DFT results

When AlNi (4 0 1) [Pm-3m, #221] (off-axis (100) (Al termination), non-reconstructed, step termination of lowest PBEsol energy at midpoint μ, min. coordination 8 at Al, aluminum deficiency of 0.5 atoms/period after accounting for bulk and terraces) is calculated with r2SCAN+rVV10 on rescaled PBEsol geometries (remark: not checked against measurements), the work function is 4.24 eV. In experiments on AlNi (CsCl structure (B2), Pm-3m), the work function is 4.81 eV ((110) face, photoemission low-energy cutoff). When Os3Ca2B5 [C2, #5] (structure optimized with r2SCAN, axes chosen so that a > c > b) is calculated with r2SCAN + spin-orbit coupling + Boltzmann transport with a constant mean free path (remark: the same calculation in r2SCAN missed its lab check; the mean Hall coefficient's sign depends on the scattering that is assumed), the directionally averaged low-field Hall coefficient R0 at T = 295 K is 0.254 ×10⁻¹⁰ m³/C. When the reaction Ru(CO)3(tmm·H)* + H2 → RuH(CO)3* + tmm·H2 on methylated amorphous SiO2 (a model of SiOCH), with 2.8 Si-CH3 and 1.4 OH per nm², carrying the product of O-H* + Ru(tmm)(CO)3 → O-Ru(CO)3(tmm·H)* (lateral cell area: 1.45 nm²) is calculated with r2SCAN+rVV10 (remark: one patch of a glass that a learned potential made; the precursor's own reaction is doubtful; the slab may have a lower form), the r(Ru–H) for the bond formed, product structure is 1.61 Å. When the electron-impact fragmentation of MoCl2Br3 gas into the cation MoCl2Br2⁺ and the atomic anion Br⁻ is calculated with PBE0-D3(BJ)//ωB97X-D3(BJ) (remark: not checked against measurements), the Eth (thermochemical, 0 K) is 6.58 eV. We ran r²SCAN on Ta on Zn's site in wurtzite ZnO [P63mc] (charge +3, atom: Zn with 3 O at 1.90 Å, 5.4 Å from the defect) and found that its net Bader charge on Zn in the ground state is 1.23 e and its Bader charge difference Δq of Zn (defective minus pristine crystal) is -0.04 e. We ran DD-PBE0 on interstitial H in amorphous Ga-Zn oxide (Ga:Zn = 2:1) (168-atom sample no. 5, Fermi level at the conduction band minimum, against ½H2) (remark: a learned potential made the glass; not checked against measurements) and found that its ΔEf of the most stable configuration among the sites, q = +1 is 0.40 eV and its formation energy at the energetically preferred site for net charge -1, taking only the hydride form for the -1 state is -1.26 eV. When a Ta_Cd center in wurtzite CdS [P63mc, #186] is calculated with r2SCAN+rVV10 with HSE06 band edges (remark: spin-orbit coupling matters here, and is left out; less sure for a partly filled d or f shell), the E(+/2+) - E_VBM is 1.46 eV and the E_CBM - E(+/2+) is 0.77 eV. When Sr-substituted polar orthorhombic HfO2 with Sr on 3.12% of cation sites and 1.56% of the O sites vacant to compensate it (at zero stress, single quasirandom Hf31SrO63 supercell without domain walls, tensor axes: 1 long axis, 3 along P (P = 0 in fluorite)) is calculated with r2SCAN+rVV10 (remark: not checked against measurements), the C44 is 95 GPa, the C55 is 91 GPa and the C66 is 127 GPa. We ran transition-state theory on optB88-vdW//r2SCAN+rVV10 on tetrakis(dimethylamido)zirconium adsorbed on bare Mo(110) surface (lateral cell area: 1.12 nm²) (remark: not checked against measurements; crowded by its periodic images) and found that its Arrhenius activation energy of molecular desorption at 250 °C is 3.40 eV, its log10 of the rate constant for non-dissociative desorption in s⁻¹ at 150 °C is -17.0, its log10 of the rate constant for non-dissociative desorption in s⁻¹ at 250 °C is -9.3, its log10 of the rate constant for non-dissociative desorption in s⁻¹ at 350 °C is -4.0 and its log10 of the rate constant for non-dissociative desorption in s⁻¹ at 450 °C is -0.3. When Ge impurity at the Σ9 (221)[1-10] symmetric tilt grain boundary in face-centered cubic Cu (1 solute atom per 0.77 nm²) is calculated with r²SCAN (remark: only its sign was checked against measurements), the Rice-Wang embrittlement energy per solute atom, signed negative for embrittlers and positive for cohesion enhancers, solute at its lowest-energy site on either fracture surface is -0.65 eV and the change in ideal work of separation per area, solute in its most stable free-surface site on either side is -0.14 J/m². We ran B2GP-PLYP-D3(BJ)//ωB97X-D3(BJ) on the gas-phase dissociative electron attachment e⁻ + NEtMe2 → NMe2 + C2H5⁻ (parent molecule: ethyldimethylamine) (remark: not checked against measurements) and found that its Eth (thermochemical, 0 K) is 3.52 eV. When gaseous GaI (name: gallium monoiodide) is calculated with B2GP-PLYP-D3(BJ)//ωB97X-D3(BJ), the IP_vert is 8.98 eV.